Simulation summary

| crystal | symmetry | case | theory | remark | result | measured |
|---|---|---|---|---|---|---|
| (110) AlCuCoW surface | P4mm | 7.9 Å film | DFT (PBEsol) | - | surface energy 2.42 J m-2 | - |
| Sn2CuAu | P-3m1 | - | PET-MAD-S 1.6 (machine-learned potential) | without LO-TO splitting | highest-frequency Γ mode without LO–TO splitting 204 cm⁻¹ | - |
| Al3GaIn2N6 | P3m1 | Si on the Al site (SiAl) (site 2 of 3), 1 in 9 | DFT (PBE) | - | calculated largest gap near E_F 0.419 eV; calculated energy gap between occupied and unoccupied states 0.000 eV | - |
| (001) BaSi surface | Cmcm | 8.3 Å film | SCAN | - | electronic DOS in a window of about ±0.2 eV centered on the Fermi energy 0.914 states/eV per atom | - |
| (010) SnGeSi4 surface | Imm2 | 6.0 Å film, hydrogen-capped | DFT (LDA) | - | IP 4.55 eV | - |
| hexagonal Na3Sb | P63/mmc | (0001) surface, 14.2 Å film | DFT (LDA) | - | electron affinity 2.53 eV | Na3Sb (P63/mmc): electron affinity = 2.1 eV |
| VFeSb | F-43m | (110) surface, 8.1 Å film | DFT (PBEsol) | doubtful | mean nearest-neighbor separation 2.311 Å; z_max − z_min of the slab's atomic positions 6.598 Å; shortest nearest-neighbor distance 2.164 Å | - |
| Al3YPN3 | Cm | - | DFT (PBE) | - | mean atomic volume 14.3 Å^3/atom | - |
| Al2PAs | R3m | under +1.5% of biaxial strain in the (0001) plane ({111} on the underlying cubic axes) | DFT (LDA) | - | calculated largest gap near E_F 1.236 eV; calculated energy gap between occupied and unoccupied states 1.236 eV | - |
| PdNiSi2 | Pmn21 | (100) surface, 5.1 Å film | DFT (PBEsol) | - | WF 4.57 eV | - |
| Ge2SSe | Pmc21 | - | GLLB-SC | - | calculated band gap 1.57 eV | Ge2SSe (alloy, Pnma): band gap = 1.38 eV (polarised absorption and photoreflectance) |
| rutile-type RuO2 | - | - | DFT (PBE) | - | electronic DOS in a window of about ±0.2 eV centered on the Fermi energy 0.583 states/eV per atom | - |
| (11-20) AlInScN3 surface | P3m1 | 7.8 Å film | SevenNet-0 (machine-learned potential) | - | surface energy 1.57 J m-2 | - |
| PdMgO2 | R-3m | - | DFT (PBEsol) | - | electronic DOS in a window of about ±0.2 eV centered on the Fermi energy 1.293 states/eV per atom; average band velocity magnitude at E_F 1.586 10⁵ m/s | - |
| (110) Al4Ni3Pt surface | P4/mmm | 8.2 Å film | DFT (PBEsol) | - | mean nearest-neighbor separation 2.454 Å; z_max − z_min of the slab's atomic positions 6.434 Å; shortest nearest-neighbor distance 2.365 Å | - |
| CsBC7 | Amm2 | neutral B vacancy (VB), 36-atom cell | HSE06@PBE | - | calculated largest gap near E_F 1.251 eV; calculated energy gap between occupied and unoccupied states 1.251 eV; cell spin magnetic moment 1 Bohr magnetons; largest single-site spin moment (m_max) 0.208 Bohr magnetons | - |
| Ga4Mn | Im-3m | neutral Ga self-interstitial (Ga_i), 30-atom cell | DFT (LDA) | - | electronic DOS in a window of about ±0.4 eV centered on the Fermi energy 0.466 states/eV per atom; DOS spin polarization near E_F 4.80 %; cell spin magnetic moment 0.846 Bohr magnetons; largest single-site spin moment (m_max) 1.410 Bohr magnetons | - |
| (010) orthorhombic PtGe surface | - | 9.2 Å film | revPBE | - | electronic DOS in a window of about ±0.2 eV centered on the Fermi energy 0.453 states/eV per atom | - |
| CoCuGeSi | Pmn21 | (010) surface, 5.6 Å film | DFT (LDA) | doubtful: it includes the strain energy of another functional's geometry | surface energy 1.87 J m-2 | - |
| Cd5STe4 | R3m | (11-20) surface, 4.5 Å film | DFT (LDA) | - | surface energy 0.30 J m-2 | - |
| Cu4OS | P-43m | (110) surface, 6.4 Å film | DFT (PBEsol) | - | surface energy 0.66 J m-2 | - |
| Na5KSb2 | P3m1 | - | DFT (LDA) | - | enthalpy of formation -0.45 eV/atom | - |
| W2MoSi6 | C222 | (001) surface, 13.3 Å film | DFT (PBEsol) | - | WF 4.23 eV | - |
| BiSbSeSTe | - | sheet | DFT (PBEsol) | - | IP 5.77 eV | - |